## θ-TaN
PET-OMat-S (machine-learned potential) results
volume: 11.0 Å³ per atom
lab value: volume 10.78 Å³/atom (diffraction)

## rhombohedral InSbTe3 (space group R3m)
PBE+D3(BJ) results
volume: 30.8 Å³ per atom

## orthorhombic ZrO2 (space group Pca2_1)
rigid-ion Morse (force field) results
volume: 11.4 Å³ per atom
lab value: volume 11.28 Å³/atom (diffraction)

## monoclinic ordered HfSi0.5Ge0.5O4 (space group Cm)
PBE results
volume: 26.5 Å³ per atom

## rhombohedral BiSbTe3 (space group R3m)
MACE-MPA-0+D3(BJ) (machine-learned potential) results
volume: 32.7 Å³ per atom

## orthorhombic Pb3STe2 (space group Fmmm)
PBEsol results
volume: 31.0 Å³ per atom

## trigonal ordered Sc0.5Ga0.25Al0.25N (space group P3m1)
PET-MAD-S 1.6 (machine-learned potential) results
volume: 12.6 Å³ per atom

## cubic ordered Mg2Sn0.5Si0.5O4 (space group F-43m)
PBE+D3 results
volume: 10.6 Å³ per atom

## orthorhombic BiK2SbF12 (space group Cmmm)
LDA results
volume: 15.6 Å³ per atom

## Heusler AlMn2V
SevenNet-l3i5 (machine-learned potential) results
volume: 12.3 Å³ per atom

## orthorhombic Ag3Mg (space group Imm2)
EAM (force field) results
remark: doubtful: it relaxed to a cell whose proportions differ from the given one's by over 8%
volume: 18.2 Å³ per atom
lab value: Ag3Mg (Pm-3m): volume 17.34 Å³/atom (diffraction)

## orthorhombic ordered Si0.5Ge0.5O2 (space group C222_1)
PET-OMAD-S (machine-learned potential) results
volume: 14.6 Å³ per atom

## dhcp Ag
SCC-DFTB (tight binding) results
volume: 19.3 Å³ per atom
lab value: volume 18.04 Å³/atom (diffraction)

## monoclinic ordered In0.5Ga0.5Se0.5Te0.5 (space group Cm)
PBE+D3(BJ) results
volume: 30.4 Å³ per atom

## tetragonal Na3PSe4 (space group P-42_1c)
PET-OMAD-S (machine-learned potential) results
volume: 23.7 Å³ per atom

## monoclinic SnTiS4 (space group P2/m)
rev-vdW-DF2 results
volume: 21.1 Å³ per atom